| crystal | symmetry | theory | ΔE_f [eV per atom] | experimental value |
|---|---|---|---|---|
| beta-B2O3 | Cmc2_1, no. 36 | r2SCAN | -2.5 | B2O3 (phase not stated): formation enthalpy = -1273.5 kJ/mol (298.15 K) |
| TiSe | I4_1md, no. 109 | r2SCAN | -1.3 | TiSe (phase not stated): formation enthalpy = -222 kJ/mol (298.15 K, provisional value, uncertainty 42 kJ/mol, phase homogeneity range uncertain, calorimetry) |
| RbSbTe2 | R-3m, no. 166 | r²SCAN+rVV10 | -0.6 | - |
| Na2Ag2Br3Cl | P4/mmm, no. 123 | PBEsol | -1.0 | - |
| SrGa | Cmcm, no. 63 | r2SCAN | -0.5 | - |
| InSe | C2/m, no. 12 | r2SCAN | -0.7 | InSe (phase not stated): formation enthalpy = -28.2 kcal/mol, or -0.611 eV/atom (298 K, combustion calorimetry) |
| La3RhIn5 | P-62m, no. 189 | PBEsol | -0.6 | - |
| Na2HgTiO4 | P2/c, no. 13 | r2SCAN | -2.1 | - |
| Li3PdAl | R3m, no. 160 | r2SCAN | -0.4 | - |
| AcOCl | P4/nmm, no. 129 | r²SCAN+rVV10 | -3.6 | - |
| Li5H3 | P-3m1 | rev-vdW-DF2 | -0.3 | - |
| NaGeP | R3m, no. 160 | r2SCAN | -0.4 | - |
| Tl2Te3 | Immm, no. 71 | r2SCAN | -0.2 | Tl2Te3 (C2/c): formation enthalpy = -90.2 kJ/mol, or -0.187 eV per atom (at 298 K, by electromotive force measurements) |
| NaNbO2(OH)2 | Pnc2, no. 30 | r2SCAN | -2.0 | - |
| YbAg5 | F-43m, no. 216 | r2SCAN | -0.2 | - |
| Zr3Sn | Cmcm | r2SCAN | -0.4 | - |
| Li2CdSnS4 | I-42m, no. 121 | r2SCAN | -1.0 | - |
| SrPd | Pm-3m, no. 221 | PBE | -0.5 | - |
| CsBr2Cl | P4/mmm, no. 123 | r²SCAN+rVV10 | -1.1 | - |
| KLi2LaF6 | P4/mmm, no. 123 | r2SCAN | -3.6 | - |
| SrHg | Pm-3m, no. 221 | r2SCAN | -0.6 | - |
| VMnFe2Co2 | P3m1, no. 156 | PBE | 0.0 | - |
| HfReSi | P-62m | rev-vdW-DF2 | -0.8 | - |
| Na2CaRhSi | P4/nmm, no. 129 | r2SCAN | -0.5 | - |